ZrNbC₂ [P4/mmm] ((1,1) superlattice) was studied in r2SCAN meta-GGA, where its atomic volume equals 12.1 Å3/atom. Experiment gives Ge (Fd-3m) at ambient pressure a volume of 22.63 Å³/atom (298 K, diffraction). Ge (at p = 4.5 GPa) was studied in GFN1-xTB (tight binding), where its atomic volume equals 23.1 Å3/atom. Measurements on unstrained SiC (P63mc) find a volume of 10.34 Å³/atom (diffraction). Within DFT (PBEsol), 2H-SiC (-1.5% (10-10) biaxial strain) is found to have an atomic volume of 10.1 Å3/atom. Within PET-OMat-S (machine-learned potential), NbMo2CN2 [P-6m2] is found to have an atomic volume of 10.5 Å3/atom.